Computed values

[HSE06+D3] C7H8S (P2_1), under 2 GPa pressure: theoretical E_gap = 4.61 eV
[GW (G0W0@PBEsol)] indium aluminum phosphide (In3Al2P5) (R3m), -3% (11-20) biaxial strain: theoretical E_gap = 1.13 eV [measured: In3Al2P5 (alloy, P63mc): band gap 2.23 eV (nanostructure, 300 K, photoluminescence)]
[DD-r²SCANH] C4H9NO2Se (P-1), uniaxial strain ∥ [010]: +1%: theoretical E_gap = 6.83 eV
[M06-SX] HfRh6Sn intermetallic (P4/mmm): theoretical E_gap = 0.00 eV
[rVV10] C5FeO5 (C2/c), under 1 GPa pressure: theoretical E_gap = 3.30 eV
[GW (G0W0@HSE06)] K2MnGeF6 (R-3): theoretical E_gap = 5.81 eV
[BEEF-vdW] AlGa2 intermetallic (I4/mmm), in the unit cell of InGa2: theoretical E_gap = 0.00 eV
[M08-HX] PbHg3S2Se2 (Pmm2), atomic ordering with Aem2 symmetry: theoretical E_gap = 3.35 eV